Compound, Symmetry, Case, Functional, Remark, Volume [Å³/atom], observed
Se₆Te₄Zr₅, P3̄m1, -, rVV10, -, 28.1, -
CdSe, R3m, -, DFT (PBEsol), -, 28.3, CdSe (P63mc): volume 28.05 Å³/atom (diffraction)
OsRh₈Ru, P2/m, -, DFT (PBEsol), -, 13.5, -
AgGaO₈Se₂, C2/m, uniaxial [001] strain of +3.6%, DFT (r2SCAN), -, 13.7, -
Cu₂O₅Sr₂, Pbam, uniaxial [100] strain of -2.4%, DFT (PBEsol), -, 12.0, -
As₂Nb, C2/m, initially C2/m, DFT (LDA), -, 17.4, "volume 18.01 Å³/atom (295 K, diffraction)"
Ge₄Nb₃TaY₂, C222, -, DFT (PBEsol), -, 19.0, -
Ge₅Sn₃, P4̄3m, -, DFT (LDA), -, 25.9, -
Cd₃Mg₃Se₂Te₄, P3m1, -, hybrid DFT (HSE06), -, 32.0, -
Fe₃Pd₄RuSc₈, I4/mmm, external pressure of 12 GPa, DFT (r2SCAN), -, 15.3, -
CrFe₄Pt₁₈V, I4/mmm, -, DFT (r2SCAN), not the ground state, 14.7, -
CFe₂RuZn, P4/mmm, external pressure of 15 GPa, DFT (PBEsol), -, 10.6, -
BeCu₂S₄Si, I4̄2m, -, hybrid DFT (HSE06), -, 16.8, -
Pd5PtC2, C2, -, DFT (PBEsol), -, 12.9, -
Ru3Ni2Cu, P4mm, -, DFT (PBEsol), -, 12.2, -
SrIr2B2, Fddd, +1.5% biaxial strain in the (001) plane, PET-OMAD-S (machine-learned potential), -, 15.2, unstrained SrIr2B2 (Fddd): volume 15.19 Å³/atom (diffraction)
Cd₂In₃MnS₈, R3̄m, -, DFT (PBEsol), -, 21.8, -
CuFe₃, Fm3̄m, -, DFT (PBEsol), -, 11.3, -
C6H3Cl3, C2/c, at 3 GPa, HSE06+D3, -, 12.5, -
SrTe3, P-421m, -, AM05, -, 31.4, -
ZrTiAs2Se2, C2/m, -, DFT (r2SCAN), -, 19.4, -
dimorphite (As₄S₃), -, -, r²SCAN+D3(BJ), -, 26.4, volume 26.08 Å³/atom (diffraction)
Zr3PdSi3, C2/m, +3% biaxial strain in the (001) plane, PET-OMAD-S (machine-learned potential), -, 17.5, -
GeLiNaO₆Te, R3, -2% (0001) biaxial strain, DFT (r2SCAN), -, 11.1, -
Ni2SiGe, Fm-3m, at 12 GPa, DFT (LDA), -, 10.9, -
CsCl-type CoGa, -, -, vdW-DF3-opt2, -, 11.6, volume 11.98 Å³/atom (diffraction)
C₁₆H₄F₆P₂Se₂, P1̄, -, rVV10, -, 12.7, -
AlAs₃Ga₄N₂, R3m, uniaxial [11̄00] strain of -1%, DFT (r2SCAN), -, 17.6, -
Al₂Ga₂N₃P, Cm, uniaxial [001] strain of -2%, PET-OMat-S (machine-learned potential), -, 13.2, -
Hf2NiCu3AlGa, P3m1, -, CHGNet 0.3.0 (machine-learned potential), -, 15.1, -
CdMg₄Se₂Te₃, C2/m, external pressure of 1.5 GPa, DFT (PBEsol), -, 23.4, -
Be₂HgSe₅Zn₂, R3m, uniaxial [112̄0] strain of +0.75%, PET-OMat-S (machine-learned potential), -, 22.4, -